1. HfNF (P2₁/c, No. 14): r²SCAN volume 12 Å³/atom
2. CdC₂O₂N₂H₆I₂ (P1̄, No. 2): G0W0 from r²SCAN (with r²SCAN's spin-orbit coupling added) calculated least direct gap by G0W0 with spin-orbit coupling 5.06 eV, calculated excess of the least direct gap over the band gap by G0W0 with spin-orbit coupling 0.06 eV
3. pucherite (bismuth vanadate): r²SCAN depth of the self-trapped hole's level 1.41 eV, hole self-trapping energy 0.15 eV
4. Cu₃Ga₃Te₄Se₂ (C2, No. 5): HSE calculated least direct gap 1.26 eV, calculated band gap with spin-orbit coupling 1.06 eV
5. clinoenstatite (magnesium metasilicate) (P2₁/c, No. 14): r²SCAN shear modulus 79 GPa, Young's modulus 192 GPa; vs lab value: MgSiO3 (Pnma): shear modulus 177 GPa (Brillouin scattering); MgSiO3 (phase not stated): Young's modulus 90 GPa (ceramic)
6. KFeAs2O7 (P-1): r²SCAN+rVV10 largest atomic moment 3.97 μB, magnetisation 0.00 T, lead of parallel spins over the best other order -15 meV per magnetic atom
7. Ag₂InAlSe₄ (I4̄, No. 82): r²SCAN+rVV10 formation energy -0.6 eV/atom
8. L12 scandium trialuminide(110): r²SCAN surface energy 1.6 J/m2
9. Ni₅Pd₇ (C2/m, No. 12), pH: 7: a Pourbaix diagram (r²SCAN, with tabulated energies of ions and oxides) driving force to decompose in water at pH 7 and 1.23 V 1.58 eV per atom, share of its atoms other than O and H that dissolve or leave as gas at pH 7 and 1.23 V 42 %, volume of the solids with oxygen that it turns into at pH 7 and 1.23 V, over its own 1.1
10. KGd2CuS4 (Cmcm): HSE calculated least direct gap 2.05 eV
11. Cd₈Se₇S(331) (F4̄3m, No. 216): r²SCAN surface energy 0.5 J/m2
12. InIr₂O₆ (P2₁/m, No. 11): r²SCAN net magnetic moment 0.0 μB/atom
13. half-Heusler MnPtSn(311) (F4̄3m, No. 216): r²SCAN surface energy 1.3 J/m2
14. NbS2ICl (P-1): HSE calculated least direct gap 2.48 eV
15. BaLa₂ZnS₅(112) (I4/mcm, No. 140): r²SCAN+rVV10 surface energy 0.8 J/m2
16. NdNiGa₂ (Cmmm, No. 65): r²SCAN density 7.53 g/cm³, energy above competing phases -19 meV/atom, states at Fermi level 0.56 per eV per atom
17. BaGa₂SiSe₆(010) (P1, No. 1): r²SCAN surface energy 0.3 J/m2
18. Fe2Al3 (I4/mmm): r²SCAN density 5.17 g/cm³, energy above competing phases 57 meV/atom, cohesive energy 4.22 eV/atom, states at Fermi level 0.55 per eV per atom
19. ScAl2CON (P63mc): r²SCAN formation energy -1.8 eV/atom
20. CeTe₂S (Cmcm, No. 63): r²SCAN+rVV10 (remark: the magnetic order is undecided) net magnetic moment 0.0 μB/atom
21. Zr₄AlN₂(130) (Cmcm, No. 63): r²SCAN (remark: on (130), with the saddle 0.60 eV below the gas) barrier to splitting gaseous H2O in r2SCAN 0.00 eV
22. RbKCl₂ (R3̄m, No. 166): r²SCAN shear modulus 9 GPa, Young's modulus 24 GPa; vs lab value: K0.5Rb0.5Cl (alloy, rock salt, Fm-3m): shear modulus 8.34 GPa (300 K, Hill average from single-crystal constants, resonance)
23. Ge₂Te (Cmcm, No. 63): r²SCAN+D4 elongation of the equilibrium shape 1.18, flatness of the equilibrium shape 3.31, share of the equilibrium shape on its main form of face 64 %, mean surface energy of the equilibrium shape 0.31 J/m², formation energy of a 5 nm particle 0.096 eV per atom, sphericity of the equilibrium shape 0.71
24. FeTi₂O₅ (iron dititanate) (C2/c, No. 15), (101̄) face, on: cation: r²SCAN+U (remark: with the H2O split) adsorption energy of H2O on a metal or metalloid ion -2.01 eV